First-principles data

When WSe₂ (P6̄m2) (under 8 GPa pressure) is calculated with LDA, the harmonic mean of the directional hole effective masses is 1.136 mₑ. Experiment gives WSe2 (1H monolayer, P63/mmc) a hole mass of 0.42 m_e (monolayer, doped, scanning SET compressibility).

We ran PET-OMAD-S (machine-learned potential) on ordered PtSSe₀.₅Te₀.₅ (P1) (P1-ordered, unlike-pair fraction 58%) (remark: doubtful: it includes the strain energy of another functional's geometry) and found that its energy relative to the Cm ordering with 46% unlike pairs is -5.390 meV atom⁻¹.

When Zn₄BeTe₅ (I4̄) (with the lattice vectors of BeCd₄Te₅) is calculated with DD-PBE0, the calculated electronic band gap is 1.59 eV.

We ran HSE06 on Ag₃Pt (Pm3̄m) and found that its compression modulus is 123 GPa.

When AgCN (R3m) is calculated with GW (G₀W₀@PBEsol), the calculated smallest direct gap is 5.986 eV.

When Co₁₆NiFe (C2/m) is calculated with MACE-MPA-0 (machine-learned potential), the compression modulus is 194 GPa.

We ran MS1 on Sr2NiO4 (Fd-3m) and found that its magnetization M is 0.29 Bohr magnetons per atom.

We ran r2SCAN on ordered ZrIrSi₀.₇₅Ge₀.₂₅ (Pm) (under uniaxial strain of -3% in the [100] direction) and found that its cell volume per atom is 16.0 Å³/atom.

When HfFePd6 (P4/mmm) (-2.4% biaxial strain in the (001) plane, other dimensions held) is calculated with LDA, the D(E) averaged from about 0.2 eV below to about 0.2 eV above EF is 0.546 states/eV per atom, the near-EF spin polarization is -26.14 %, the largest local magnetic moment (spin contribution) is 3.264 Bohr magnetons, the magnetocrystalline anisotropy energy (positive for an easy axis) is 0.012 meV atom⁻¹, the MCA energy density (+ easy axis, − easy plane) is 0.145 MJ/m³ and the orbital moment m_orb of the most strongly magnetic element is 0.082 Bohr magnetons.

We ran HSE06 on HgInLaTe₃ (Cmcm) and found that its calculated electronic band gap is 1.49 eV.

When ZnTe (P6₄22) is calculated with HSE06, the calculated electronic band gap is 1.27 eV. Experimentally, ZnTe (F-43m) has a band gap of 2.26 eV (bulk).

We ran PBEsol on AlCoRhMn (P4̄2m) and found that its cell volume per atom is 12.3 Å³/atom.

We ran r2SCAN on Li₅NiTi₂ (I4/mmm) and found that its formation enthalpy is 0.31 eV/atom.

We ran r2SCAN on HfTa (Pm-3m) and found that its cell volume per atom is 20.0 Å³/atom.

We ran PBEsol on NiAg₂GeSe₄ (I4̄) (treated as non-magnetic) and found that its unit cell dimension a is 5.757 Å, its lattice constant c is 11.08 Å, its crystal density is 5.997 g/cc and its mean distance to the closest neighbouring atom is 2.374 Å.

We ran HSE06 on InScSe₂ (P3̄m1) (with the lattice vectors of ScInTe₂) and found that its calculated smallest direct gap is 2.027 eV.

When Sr2Fe4GeP3 (Amm2) is calculated with PBEsol, the formation enthalpy is -0.75 eV/atom.

When Mn₂HfAsP (P4/mmm) is calculated with MACE-MPA-0 (machine-learned potential) (remark: doubtful: it relaxed to a cell whose proportions differ from the given one's by over 8%), the cell volume per atom is 14.2 Å³/atom.

We ran PBEsol on SnSrS₂ (Pmc2₁) (remark: without LO-TO splitting) and found that its highest optical phonon frequency at Γ is 252 cm⁻¹.

When HfPd₆Ge₄ (P6̄m2) is calculated with HSE06, the formation enthalpy is -0.69 eV/atom.

When La2ZrO2 (I4/mmm) is calculated with HISS+SOC, the cell volume per atom is 26.3 Å³/atom.

When HgInAu₄Ag₂Mg₄ (P2/m) is calculated with PET-OMat-S (machine-learned potential), the formation enthalpy is -0.39 eV/atom.

When Al₃B₅N₅As₃ (P3m1) is calculated with PET-OMAD-S (machine-learned potential), the cell volume per atom is 10.6 Å³/atom.

We ran vdW-DF-cx on PtTiS₂Te₂ (P2/m) and found that its cell volume per atom is 22.1 Å³/atom.

When wurtzite AlP (-2.25% equibiaxial strain in (0001), other strain components zero) is calculated with LDA (remark: doubtful), the CBM effective mass is 0.37 mₑ.

We ran r2SCAN on InAg₈ (I4/mmm) (remark: doubtful: the k-mesh, or the interpolation on it, may be too coarse) and found that its D(E) averaged from about 0.2 eV below to about 0.2 eV above EF is 0.260 states/eV per atom.

When AgGaO2 (Pna21) (+0.5% biaxial strain in the (100) plane) is calculated with HSE06, the onset energy of strong light absorption (abs. coeff. 10/μm) is 3.611 eV, the spectral reflectance at 589 nm is 15.72 %, the 589 nm refractive index is 2.292, the extinction coefficient k at 589 nm is 0.203, the 193 nm refractive index is 1.999 and the extinction coefficient k at 193 nm is 0.561.

When ordered Hf₁.₅Zr₀.₅O (C2/m) is calculated with SevenNet-0 (machine-learned potential), the formation enthalpy is -1.71 eV/atom.

When Sr8AuN4 (R-3m) (+3.6% shear strain between [11-20] and [0001]) is calculated with MACE-MPA-0 (machine-learned potential), the strain energy per atom is 1.227 meV atom⁻¹ and the shear component of the stress tensor is 0.376 GPa.

We ran rVV10 on C₅H₁₃N₃O₃ (P1̄) ((001) in-plane biaxial strain of -2%) and found that its cell volume per atom is 8.6 Å³/atom. Experimentally, unstrained C5H13N3O3 (P-1) has a volume of 9.02 Å³/atom (120 K, diffraction).

When SnGa₃Zn₄Sr₂ (P4̄m2) is calculated with HSE06 (remark: doubtful: it includes the strain energy of another functional's geometry), the formation enthalpy is -0.35 eV/atom.

We ran r2SCAN+D3(BJ) on Si₂C₃ (Imma) ((010) in-plane biaxial strain of +2.4%) (remark: doubtful: the k-mesh, or the interpolation on it, may be too coarse) and found that its D(E) averaged from about 0.2 eV below to about 0.2 eV above EF is 0.214 states/eV per atom.